First-principles data

formula, symmetry, functional, result, measured
MgP2, #14, HSE06, computed band gap 1.47 eV, -
VW2Mo2, #12, r2SCAN, shear modulus 125 GPa; Young's modulus 327 GPa; Poisson ratio 0.30; density 13.3 g/cm³; hydrostatic bulk modulus 277 GPa; universal anisotropy index 0.19, -
Ba6O3NF2, #12, r2SCAN, reflectance (450 nm) 10 %; reflectance (550 nm) 8 %; reflectance (633 nm) 7 %; reflectance (650 nm) 6 %, -
SrLaAuTe3, #62, r2SCAN + spin-orbit coupling, r2SCAN gap with the coupling 1.01 eV, -
Zr3Ni2PdZn3, P-62m, r2SCAN, mean Bader basin volume (Zr) 14.4 Å³; mean Bader basin volume (Ni) 17.8 Å³; mean Bader basin volume (Pd) 19.4 Å³; mean Bader basin volume (Zn) 15.3 Å³, -
Y2RuIn, #123, r2SCAN, absorption of a small sphere in water (400 to 700 nm) 15 μm²/μm³; absorption of a small sphere in water (700 to 1350 nm) 5.7 μm²/μm³, -
Ta4Zn3, #191, r2SCAN, elastic constant (C11) 378 GPa; elastic constant (C12) 92.2 GPa; elastic constant (C13) 95.5 GPa; elastic constant (C33) 365 GPa; elastic constant (C44) 95.6 GPa, -
PtSeCl, #131, r2SCAN, states at Fermi level with spin-orbit coupling 0.20 per eV per atom, -
PH4At, #129, r2SCAN+rVV10, energy above hull 0.0 meV/atom; density 4.26 g/cm³; formation energy with spin-orbit coupling -0.052 eV/atom, -
SrEu2AsCl3, #123, r2SCAN+rVV10, energy of formation -2.34 eV per atom, -
CoPd, #65, r2SCAN, site moments (Co) 2.18 μB; site moments (Pd) 0.34 μB, "CoPd (alloy, Fm-3m): ordered moment 2 μB (for Co, neutron diffuse scattering), ordered moment 0.35 μB (for Pd, neutron diffuse scattering)"
Ti2NbFe5B2, #127, r2SCAN, colour CIELAB (L*) 82; colour CIELAB (a*) -1; colour CIELAB (b*) 2; colour CIELAB (C*) 3, -
NiGeTe, P21/c, r2SCAN, permittivity at 633 nm (ε1) 11; permittivity at 633 nm (ε2) 32, -
PbNiPdO4, #74, r2SCAN+U, energy of formation -0.98 eV per atom, -
AgMo(SO4)2, #12, r2SCAN+U, mean Bader basin volume (Ag) 20.0 Å³; mean Bader basin volume (Mo) 12.6 Å³; mean Bader basin volume (S) 3.6 Å³; mean Bader basin volume (O) 14.8 Å³, -
YAlC, #63, r2SCAN+rVV10, absorption of a small sphere in water (400 to 700 nm) 13 μm²/μm³; absorption of a small sphere in water (700 to 1350 nm) 6.3 μm²/μm³, -